With r2SCAN, we obtain for cubic HfPdAgIn (F-43m) an average volume per atom of 18.2 A^3/atom. Calculations on orthorhombic Ag4Al (Immm) with WC yield an average volume per atom of 16.4 A^3/atom. Calculations on CsPbBiI6 (P312) with PBEsol yield an average volume per atom of 52.0 A^3/atom. With r²SCAN+rVV10, we obtain for Pt2AgCu (P4mm) an average volume per atom of 14.7 A^3/atom. With r2SCAN, we obtain for tetragonal Mg2Sc2Ni (I4/mmm) (under biaxial strain of -1% in the (001) plane) an average volume per atom of 20.0 A^3/atom. With MACE-MPA-0 (machine-learned potential), we obtain for La3Cd2Sn2 (Immm) an average volume per atom of 31.1 A^3/atom. With PBEsol, we obtain for GaBP2 (R3m) (+1.5% biaxial strain in the (10-10) plane) an average volume per atom of 16.0 A^3/atom. Calculations on cubic Cd3Sn (Pm-3m) with LDA yield an average volume per atom of 21.9 A^3/atom. Calculations on tetragonal Ca2RhAgN (P4/mmm) with LDA yield an average volume per atom of 18.0 A^3/atom. Calculations on hexagonal CeSeH (P63/mmc) with LDA yield an average volume per atom of 17.1 A^3/atom. With PBEsol, we obtain for orthorhombic Ca2Pt2CoNiP4 (C222) an average volume per atom of 15.1 A^3/atom. With optB86b-vdW, we obtain for Ti5W (P4/mmm) an average volume per atom of 16.6 A^3/atom. With r²SCAN+D3(BJ), we obtain for triclinic InTeI (P-1) an average volume per atom of 39.3 A^3/atom. In the lab, InTeI (P21/c) shows a volume of 38.96 Å³/atom (diffraction). Calculations on tetragonal Ru2Al3 (I4/mmm) with PET-OMat-S (machine-learned potential) yield an average volume per atom of 13.8 A^3/atom. Calculations on monoclinic Ba2BiTaO6 (C2/m) (under biaxial strain of +2% in the (100) plane) with r2SCAN yield an average volume per atom of 16.2 A^3/atom. With PBEsol, we obtain for cubic Nb6RuAu (Pm-3) an average volume per atom of 17.0 A^3/atom. With PET-MAD-S 1.6 (machine-learned potential), we obtain for orthorhombic Rh2Ni2Mg3In (Fmmm) (under biaxial strain of -3% in the (100) plane) an average volume per atom of 14.2 A^3/atom. Calculations on C49 hafnium disilicide with AM05 yield an average volume per atom of 15.8 A^3/atom. Measurements on it find a volume of 16.23 Å³/atom (diffraction). Calculations on tetragonal Ta8AlGaGe2 (P422) with HSEsol+SOC yield an average volume per atom of 16.5 A^3/atom. With PET-OMat-S (machine-learned potential), we obtain for hexagonal ZrPt3Si2 (P6/mmm) an average volume per atom of 16.4 A^3/atom. With HSE06, we obtain for cubic LiZrCu4 (F-43m) an average volume per atom of 14.2 A^3/atom. Calculations on Zr4W (P-1) with vdW-DF3-opt1 yield an average volume per atom of 20.8 A^3/atom. Calculations on tetragonal PbGe7 (I-42m) with GFN1-xTB (tight binding) yield an average volume per atom of 26.1 A^3/atom. Calculations on WC-type tantalum(III) nitride with r2SCAN yield an average volume per atom of 10.8 A^3/atom. In the lab, it shows a volume of 10.78 Å³/atom (diffraction). Calculations on orthorhombic Ag2ZnSnS2Se2 (Fmm2) with HSE12 yield an average volume per atom of 24.8 A^3/atom. With r²SCAN+rVV10, we obtain for monoclinic nickel thiogallate (NiGa2S4) (C2/m) (-3% strain applied along the [010] axis) an average volume per atom of 19.1 A^3/atom. With OFR2, we obtain for hexagonal titanium monosulphide (TiS) (P63/mmc) an average volume per atom of 14.6 A^3/atom. Experimentally, TiS (P63/mmc) has a volume of 15.18 Å³/atom (diffraction). Calculations on cubic Mg2AlNbO6 (Fm-3m) with r2SCAN yield an average volume per atom of 10.8 A^3/atom. With PET-OMAD-S (machine-learned potential), we obtain for trigonal CoPd2Al3 (P-3m1) an average volume per atom of 13.2 A^3/atom. With r²SCAN+SOC, we obtain for tetragonal Ti2NbZn (I4/mmm) an average volume per atom of 16.4 A^3/atom. With PBEsol, we obtain for CsKNaSb (P-3m1) (-4.5% uniaxial strain along [11-20]) an average volume per atom of 39.4 A^3/atom. Calculations on orthorhombic Au3SF2 (Immm) (+0.8% strain applied along the [100] axis) with r²SCAN+D3(BJ) yield an average volume per atom of 16.7 A^3/atom.